Simulation summary

With DFT (r2SCAN), we obtain for Hf<sub>3</sub>O<sub>8</sub>Zr (space group No. 111) a calculated smallest direct gap of 5.028 eV.
With DFT-PBEsol, we obtain for NW (space group No. 186) (-1.2% biaxial strain in the (0001) plane) a volume of 11.4 Å³ per atom. In the lab, unstrained NW (P-6m2) shows a volume of 10.23 Å³/atom (diffraction).
With EAM (force field), we obtain for Mo (space group Im-3m) a volume of 15.6 Å³ per atom. In experiments on it, the volume is 15.58 Å³/atom (diffraction).
With DFT-PBEsol, we obtain for AuCu<sub>3</sub>Sn<sub>4</sub> (space group No. 12) a shortest distance from Cu to its first shell of neighbours of 2.493 Å and a longest distance from Cu to its first shell of neighbours of 2.770 Å.
Calculations on MoSi<sub>6</sub>W<sub>2</sub> (space group No. 21) (-3.6% biaxial strain in the (010) plane, other dimensions held) with HSEsol yield a calculated smallest direct gap of 0.869 eV.
With DFT-PBEsol, we obtain for GeSi<sub>3</sub> (space group No. 156) (remark: without LO-TO splitting) a top optical phonon of 491 cm⁻¹. Measurements on Si0.75Ge0.25 (diamond-type random alloy, Fd-3m) find a highest zone-centre phonon of 502 cm⁻¹ (film, 300 K, Raman scattering).
With r²SCAN+rVV10, we obtain for AlBa<sub>2</sub>O<sub>6</sub>Ta (space group No. 225) a lowest optical phonon at the zone centre (negative if imaginary) of 143.2 cm⁻¹.
With MACE-MPA-0 (machine-learned potential), we obtain for Al<sub>2</sub>LuO<sub>6</sub>Sc (space group No. 14) an energy of formation of -3.26 eV per atom.